Simulation summary

r2SCAN gives Ag2Bi2O2SSe [No. 99] an orientationally averaged effective hole mass (harmonic average) of 0.468 m₀.
AM05 gives Ca3Pd2 [No. 71] (on the lattice of Ca3Ag2) a calculated band gap of 0.00 eV.
HSE06+D3(BJ) gives Sn3TeSe8 [No. 166] a Hill shear modulus of 21.01 GPa, a VRH-averaged elastic modulus E of 53.02 GPa, an elastic stiffness constant C11 of 104.2 GPa, an elastic stiffness constant C12 of 34.61 GPa, an elastic stiffness constant C13 of 15.56 GPa and an elastic stiffness constant C33 of 39.35 GPa.
HSE06 gives CuAgIn2Se2Te2 [No. 1] a calculated band gap of 0.89 eV.
WC predicts that MgCdSSe [No. 156] (at 6 GPa) has a conduction-band effective mass of 0.17 m₀.
B3PW91 predicts that Sr2AuSb [No. 38] (remark: doubtful) has a calculated band gap of 0.45 eV.
SevenNet-l3i5 (machine-learned potential) gives MgScCu2 [No. 225] (-1% biaxial strain in the (111) plane) a frequency of the lowest Γ-point optical mode (negative values denote imaginary frequencies) of 114.1 cm^-1.
r2SCAN gives MoRu2Ni2 [No. 107] (+4.5% shear strain between [001] and [110]) a D(E) averaged from about 0.2 eV below to about 0.2 eV above E_F of 1.150 states/eV per atom, an E(ε) − E(0) of 14.02 meV/atom and a stress in shear of 7.813 GPa.
PET-MAD-S 1.6+D3(BJ) (machine-learned potential) predicts that GaClBrI [No. 11] has a frequency of the lowest Γ-point optical mode (negative values denote imaginary frequencies) of 28.59 cm^-1.
PBEsol predicts that Ti3Fe2Zn [No. 123] (at 5 GPa) (remark: without LO-TO splitting) has a highest phonon wavenumber at q = 0 (without LO–TO splitting) of 360 cm^-1.
r2SCAN predicts that Mg2PdAg [No. 225] has a crystallographic density D_x of 6.495 g/cc, an average nearest-neighbor distance of 2.795 angstrom, an a of 6.454 angstrom and an average nearest-neighbor distance at the 8-coordinate Pd site of 2.795 angstrom.
r2SCAN gives Ba3MgTe4 [No. 221] a crystallographic density D_x of 4.829 g/cc, an average nearest-neighbor distance of 3.439 angstrom, an a of 6.879 angstrom, an average distance between Ba and its 6 nearest neighbours of 3.439 angstrom and an average distance between Mg and its 6 nearest neighbours of 3.439 angstrom.
HISS gives TiMo2 [No. 227] a D(E) averaged from about 0.2 eV below to about 0.2 eV above E_F of 0.339 states/eV per atom.
HSE06 predicts that zircon ScVO4 has a calculated E_g (direct) of 4.163 eV. Experiment gives it an optical gap of 3.49 eV (77 K, lowest band of the luminescence excitation spectrum).
SCAN predicts that YAlO3 [P3m1] (-3% biaxial strain in the (0001) plane, other dimensions held) has a calculated E_g (direct) of 4.355 eV.
PBEsol gives La4Se3SCl4 [No. 6] an orientationally averaged effective hole mass (harmonic average) of 0.653 m₀, a Hill shear modulus of 33.41 GPa, a VRH-averaged elastic modulus E of 86.73 GPa, an ω_max(Γ) of the simulation cell of 245.5 cm^-1, an alloy formation enthalpy from the Pnma parent compounds LaSeCl and LaSCl of 3.093 meV/atom and a VRH Poisson's ratio of 0.298.